BEEF-vdW gives Mn8CN in Fm-3m (remark: doubtful) an enthalpy of mixing ΔH_mix from the Pm-3m end members Mn4N and Mn4C of -2.927 meV atom⁻¹. In the lab, CdSe (P63mc) shows a band gap of 1.75 eV (n-type). HSE gives Mo substituting for Cd in wurtzite CdSe in P63mc (1 in 18) (remark: doubtful) a calculated largest energy gap near the Fermi level of 1.181 eV, a net spin magnetisation per cell of 2 Bohr magnetons and a maximum spin magnetic moment on a single atom of 1.840 Bohr magnetons. In experiments on AgAlO2 (P63/mmc), the volume is 11.09 Å³/atom (diffraction). MACE-MPA-0+D3(BJ) (machine-learned potential) gives 3R-AgAlO2 an average volume per atom of 11.2 Å³/atom. r²SCAN predicts that Pt7NiSi8 in Pm has an average DOS within approximately ±0.4 eV of the Fermi level of 0.247 states/eV per atom. r²SCAN predicts that a 2D slab of HfZr3S8 has an EA of 5.24 eV. HSE06+D3 gives a 2D slab of W2S3Se in Pc (1 layer thick) a cleavage energy of 0.36 J m-2. rMGGAC predicts that a (001)-oriented slab of Cr2TeO6 (thickness: approx. 9 Å) has a calculated VBM–CBM gap of 1.36 eV. GGA-PBEsol predicts that a neutral Cu vacancy (site 4 of 5) in SrMgCu10 in Pmmm (pure-element reservoirs, 24-atom supercell) has a formation energy E_f of 0.73 eV. HSE12s+SOC predicts that the (100) surface of Nb2In5 in P4/mbm (15.0 Å film) has an electron work function of 4.08 eV. LAK gives TiCu4Al in Cmmm a calculated VBM–CBM gap of 0.00 eV. Experimentally, undoped CuAlCl4 (P-42c) has an optical gap of 4.3 eV (powder, diffuse reflectance edge). r2SCANh gives Br substituting for Cl (site 1 of 4) in beta-CuAlCl4 (1/16 substitution) a calculated largest energy gap near the Fermi level of 4.077 eV and a calculated energy gap between occupied and unoccupied states of 4.077 eV. When Ba2In2O5 (Ima2) is measured, the optical gap is 2.94 eV (at an unstated temperature, by diffuse reflectance spectroscopy, on a polycrystal). r2SCANh gives Tl substituting for In (4-fold site) in brownmillerite Ba2In2O5 (doped with 25% thallium) a calculated largest energy gap near the Fermi level of 1.770 eV and a calculated energy gap between occupied and unoccupied states of 1.770 eV. r²SCAN gives the neutral Zn self-interstitial in MgZn3O4 in Cc (32-atom host supercell) a maximum displacement of a host atom from its unrelaxed position of 0.967 angstrom. HSE gives Zn substituting for Al (site 5 of 5) in Nb2MoAl9 in C2/m (1/27 substitution) an average DOS within approximately ±0.4 eV of the Fermi level of 0.100 states/eV per atom, a spin polarization near EF of 26.18 %, a net spin magnetisation per cell of 1.231 Bohr magnetons and a maximum spin magnetic moment on a single atom of 0.604 Bohr magnetons. HSE predicts that the (11-20) face of YSeF in P6_3/mmc (7.9 Å thick film) has a VBM depth below vacuum of 6.13 eV. HSE predicts that the (100) face of Na3TaS4 in I-42m (12.3 Å thick film) has a mean nearest-neighbour distance of 2.425 angstrom, a slab thickness between the outermost nuclei of 11.56 angstrom and a shortest interatomic distance d_min of 2.244 angstrom. mTASK gives a (001) film of La5P4As (about 11 Å thick ({110} on the underlying cubic axes), with Sc for the outermost La) an average DOS within approximately ±0.2 eV of the Fermi level of 0.357 states/eV per atom. HSE gives the (010) surface of Ba2ThCu2Se5 in C2/m (6.3 Å film) a VBM depth below vacuum of 4.33 eV. HSE predicts that the (010) surface of CsSnF3 in Pnma (9.0 Å film) has a calculated VBM–CBM gap of 4.94 eV. GGA-PBEsol predicts that MgYRh4Sb2 in R-3m has an average DOS within approximately ±0.2 eV of the Fermi level of 0.546 states/eV per atom, an isotropic shear modulus μ (Hill approximation) of 37.55 GPa, a Young's modulus (Voigt–Reuss–Hill average) of 102.8 GPa, a single-crystal elastic constant C11 of 246.1 GPa, a single-crystal elastic constant C12 of 146.2 GPa and a single-crystal elastic constant C13 of 102.5 GPa. SOGGA predicts that the neutral Na self-interstitial in Na2TiF6 in P-31m (27-atom host supercell) has a net spin magnetisation per cell of 1 Bohr magnetons and a maximum spin magnetic moment on a single atom of 0.308 Bohr magnetons. TASK predicts that the (111) face of Cs2OsCl6 in Fm-3m (11.7 Å thick film) has an average DOS within approximately ±0.2 eV of the Fermi level of 0.588 states/eV per atom, a spin polarization near EF of -100 % and a maximum spin magnetic moment on a single atom of 1.661 Bohr magnetons. GGA-PBEsol gives Cd4HgSeTe4 in I-4 an average volume per atom of 33.0 Å³/atom. PET-OMat-S (machine-learned potential) gives Sr2SnSbP in Cm an average volume per atom of 31.9 Å³/atom.